Simulation summary

At the DFT (PBEsol) level, WC-type molybdenum monophosphide (+0.75% uniaxial deformation along [1-100]) shows a lattice constant a of 3.223 Å, a lattice constant c of 3.167 Å, a density of 7.431 g/cm³, a mean distance to the nearest neighbour of 2.439 Å, a shortest distance from P to its first shell of neighbours of 2.439 Å and a longest distance from P to its first shell of neighbours of 2.443 Å. Experimentally, unstrained MoP (WC type, P-6m2) has a = 3.23, c = 3.2 Å. Experimentally, unstrained MoP (hexagonal, P-6m2) has a density of 7.34 g/cm³ (298 K). At the DFT (PBEsol) level, 3R-silver indium oxide (under biaxial strain of +1% in the (0001) plane) shows a lattice constant a of 3.307 Å, a lattice constant c of 18.73 Å, a density of 7.153 g/cm³, a mean distance to the nearest neighbour of 2.094 Å, a shortest distance from Ag to its first shell of neighbours of 2.065 Å and a longest distance from Ag to its first shell of neighbours of 2.065 Å. Measurements on unstrained AgInO2 (3-layer polytype, R-3m) find a = 3.277, c = 18.887 Å (powder XRD). According to DFT (PBEsol), Hf2TiC3 in P-3m1 has a lattice constant a of 3.194 Å, a lattice constant c of 7.786 Å, a density of 10.64 g/cm³ and a mean distance to the nearest neighbour of 2.243 Å. According to DFT (PBEsol), antifluorite dilithium sulfide (under biaxial strain of -1.2% in the (111) plane) has a lattice constant a of 5.620 Å, a density of 1.719 g/cm³, a mean distance to the nearest neighbour of 2.427 Å, a shortest distance from S to its first shell of neighbours of 2.427 Å, a longest distance from S to its first shell of neighbours of 2.455 Å and a strain normal to the (111) plane of 0.533 %. In the lab, unstrained Li2S (Fm-3m) shows a density of 1.66 g/cm³ (given as specific gravity). In the lab, unstrained Li2S (antifluorite, Fm-3m) shows a = 5.708 Å. According to DFT (PBEsol), CaC2-type barium dioxide (at p = 7.5 GPa) has a lattice constant a of 3.679 Å, a density of 6.323 g/cm³, a mean distance to the nearest neighbour of 1.829 Å, a shortest distance from O to its first shell of neighbours of 1.468 Å, a longest distance from O to its first shell of neighbours of 1.468 Å and a change in volume of -7.498 %. Experimentally, BaO2 (C11, I4/mmm) at ambient pressure has a = 3.806, c = 6.841 Å. Experimentally, BaO2 (tetragonal, I4/mmm) at ambient pressure has a density of 5.43 g/cm³. At the DFT (PBEsol) level, wurtzite zinc monosulfide (-0.5% uniaxial deformation along [0001]) shows a lattice constant a of 3.783 Å, a lattice constant c of 6.171 Å, a density of 4.231 g/cm³, a mean distance to the nearest neighbour of 2.316 Å, a shortest distance from Zn to its first shell of neighbours of 2.316 Å and a longest distance from Zn to its first shell of neighbours of 2.316 Å. As measured, unstrained ZnS (hexagonal, P63mc) has a = 3.814, c = 6.258 Å. As measured, unstrained ZnS (wurtzite 2H, P63mc) has a density of 4.09 g/cm³ (X-ray density). According to DFT (PBEsol), CsCl-type RuSc has a lattice constant a of 3.165 Å, a density of 7.646 g/cm³, a mean distance to the nearest neighbour of 2.741 Å and a mean distance from Sc to its 8 nearest neighbours of 2.741 Å. In the lab, RuSc (Pm-3m) shows a = 3.203 Å (experimental lattice constant quoted from earlier work) and a density of 7.4 g/cm³ (B2). At the DFT (PBEsol) level, fluorite-type PtSn2 in Fm-3m (-1.5% uniaxial strain along [111]) shows a lattice constant a of 6.449 Å, a density of 10.71 g/cm³, a mean distance to the nearest neighbour of 2.768 Å, a shortest distance from Pt to its first shell of neighbours of 2.768 Å, a longest distance from Pt to its first shell of neighbours of 2.801 Å and a mean transverse strain of 0.542 %. In the lab, unstrained PtSn2 (fluorite type (C1), Fm-3m) shows a = 6.43 Å (298 K). According to DFT (PBEsol), TiSiC2 in R3m (+1.5% biaxial strain in the (0001) plane) has a lattice constant a of 3.217 Å, a lattice constant c of 15.86 Å, a density of 3.506 g/cm³, a mean distance to the nearest neighbour of 1.937 Å, a shortest distance from C to its first shell of neighbours of 1.900 Å and a longest distance from C to its first shell of neighbours of 2.063 Å. According to DFT (PBEsol), trilithium arsenide in P6₃/mmc (+1% uniaxial deformation along [0001]) has a lattice constant a of 4.356 Å, a lattice constant c of 7.855 Å, a density of 2.463 g/cm³, a mean distance to the nearest neighbour of 2.555 Å, a shortest distance from Li to its first shell of neighbours of 2.515 Å and a longest distance from Li to its first shell of neighbours of 2.846 Å. Experiment gives unstrained Li3As (Na3As type, P63/mmc) a = 4.39, c = 7.81 Å. Experiment gives unstrained Li3As (hexagonal, P63/mmc) a density of 2.42 g/cm³ (calculated from crystal structure). At the DFT (PBEsol) level, AlGaInN₃ in P3m1 (under biaxial strain of -0.8% in the (0001) plane) shows a lattice constant a of 3.233 Å, a lattice constant c of 8.093 Å, a density of 5.747 g/cm³, a mean distance to the nearest neighbour of 1.938 Å, a shortest distance from In to its first shell of neighbours of 2.074 Å and a longest distance from In to its first shell of neighbours of 2.169 Å. According to DFT (PBEsol), titanium orthosilicate in I-4m2 has a lattice constant a of 3.596 Å, a lattice constant c of 9.335 Å, a density of 3.849 g/cm³, a mean distance to the nearest neighbour of 1.799 Å, a shortest distance from Ti to its first shell of neighbours of 1.890 Å and a longest distance from Ti to its first shell of neighbours of 2.024 Å.